With SevenNet-l3i5+D3(BJ) (machine-learned potential), we obtain for Ge2CO2 [No. 119] ((001) biaxial strain, ε = +1%) (remark: doubtful: it relaxed to a cell whose proportions differ from the given one's by over 8%) a volume per atom of 13.5 Å3/atom.
Experimentally, unstrained NiAs2 (Pnnm) has a volume of 16.29 Å³/atom (diffraction). With WC, we obtain for rammelsbergite (nickel diarsenide) [No. 58] ((001) biaxial strain, ε = +1.6%) a volume per atom of 16.6 Å3/atom.
With DFT-PBE, we obtain for half-Heusler BiNiLu a volume per atom of 22.1 Å3/atom.
With PET-OMat-S (machine-learned potential), we obtain for Al3Cu2Ag [No. 42] ((001) biaxial strain, ε = +0.8%) a volume per atom of 15.3 Å3/atom.